DFT-HSE06 predicts that AuGaS2 in #122 (fixed AgGaS2 cell) has a theoretical minimum direct energy gap of 0.961 eV.

DFT-HSE06 predicts that K2NiF4-type C2S ((100)-plane biaxial strain: -1%) has a theoretical minimum direct energy gap of 6.974 eV, an energy relative to the unstrained structure of 2.278 meV atom⁻¹ and a mean in-plane stress (negative in compression) of -3.518 GPa.

DFT-HSE06 predicts that Zn3CdBi2P2N8 in #1 has a theoretical minimum direct energy gap of 2.567 eV.

WC gives wurtzite zinc(II) oxide in #186 (-1% uniaxial deformation along [11-20]) a theoretical minimum direct energy gap of 0.645 eV. As measured, unstrained ZnO (P63mc) has a band gap of 3.37 eV (300 K).

DD-RSH-CAM+SOC gives Fr4Au4Se3S in #44 (P = 1.5 GPa) a theoretical minimum direct energy gap of 3.388 eV.

TPSS predicts that In3Ga2AlP6 in #115 (fixed In3Ga2AlAs6 cell) has a theoretical minimum direct energy gap of 0.667 eV.

HSE12s predicts that CuPt-ordered GaAlAs2 in R3m (-1.5% biaxial strain in the (0001) plane) has a theoretical minimum direct energy gap of 2.014 eV.

TASK predicts that Pb3Ge2Se2Te3 in R3m (on the lattice of Pb3Sn2Se2Te3) has a theoretical minimum direct energy gap of 1.524 eV.

TASK gives Ti2Pt2TlSb in #122 a theoretical minimum direct energy gap of 0.967 eV.

DFT-HSE06 gives NbGaF6 in P312 (+1.6% biaxial strain in the (0001) plane) a theoretical minimum direct energy gap of 4.319 eV.

GW (G0W0@r2SCAN) gives YSc2InN4 in #99 a theoretical minimum direct energy gap of 1.392 eV.

DFT-HSE06 predicts that TaRhSn in #216 has a theoretical minimum direct energy gap of 2.084 eV.

DFT-HSE06 gives AlBP2 in #115 ((001)-plane biaxial strain: +1%) a theoretical minimum direct energy gap of 1.565 eV.

mTASK gives HgZn2S3 in #160 a theoretical minimum direct energy gap of 2.136 eV.

HSE06+D3(BJ) predicts that TiTeSe2S2 in P-1 (on the lattice of HfTeSe2S2) has a theoretical minimum direct energy gap of 0.606 eV.

HISS+SOC gives Y3Si2N3O4 in #119 a theoretical minimum direct energy gap of 4.275 eV.

GW (G0W0@PBE) predicts that Al5As4Sb in #160 has a theoretical minimum direct energy gap of 1.740 eV.

AM05+U gives Na2TiO3 in #15 a theoretical minimum direct energy gap of 4.149 eV.

HSEsol+SOC gives tin ditelluride in #14 a theoretical minimum direct energy gap of 0.864 eV.

DFT-HSE06 predicts that moganite (silicon dioxide) ((100)-plane biaxial strain: +1.5%) has a theoretical minimum direct energy gap of 7.775 eV, an energy relative to the unstrained structure of 0.818 meV atom⁻¹ and a mean in-plane stress (negative in compression) of 0.697 GPa. As measured, unstrained SiO2 (P42/mnm) has an optical gap of 8.75 eV (single crystal, 290 K, optical absorption threshold).

WC gives alpha-PbO2-type germanium oxide (under +5.4% shear between [001] and [010]) a theoretical minimum direct energy gap of 2.160 eV. When unstrained GeO2 (rutile, P42/mnm) is measured, the band gap is 4.68 eV.

DFT-r2SCAN gives InGa2AlSb4 in #156 a theoretical minimum direct energy gap of 0.269 eV.

GW (G0W0@r2SCAN) predicts that chalcopyrite zinc silicon diarsenide has a theoretical minimum direct energy gap of 1.676 eV. When it is measured, the smallest direct gap is 2.13 eV (chalcopyrite, 298 K).

GW (G0W0@r2SCAN) predicts that Al4NP2As in #115 has a theoretical minimum direct energy gap of 1.907 eV.

DFT-r2SCAN gives InGaAl3P5 in #44 ((001)-plane biaxial strain: -0.5%) a theoretical minimum direct energy gap of 1.893 eV.

LAK predicts that CaHg2Cd2S5 in #44 has a theoretical minimum direct energy gap of 1.223 eV.

evGW0@r2SCAN gives silver indium ditelluride in #121 ((110)-plane biaxial strain: -1%) a theoretical minimum direct energy gap of 1.916 eV. In the lab, unstrained AgInTe2 (I-42d) shows a smallest direct gap of 1.12 eV (300 K, absorption).

PBE0 predicts that lithia in #164 has a theoretical minimum direct energy gap of 4.299 eV.

B1WC gives SiGe in #166 a theoretical minimum direct energy gap of 1.293 eV.

PBE0 gives bromine chloride in #63 (+1% (100) biaxial strain, out-of-plane dimension fixed) a theoretical minimum direct energy gap of 4.005 eV.

MS1 gives BiAsTe2S in P2/m (on the lattice of BiSbTe2S) a theoretical minimum direct energy gap of 0.354 eV.

r2SCAN+D3(BJ) gives alpha-arsenic(III) telluride in #12 ((001)-plane biaxial strain: -2%) a theoretical minimum direct energy gap of 0.654 eV. As measured, unstrained As2Te3 (monoclinic, C2/m) has a band gap of 1.0 eV (0 K).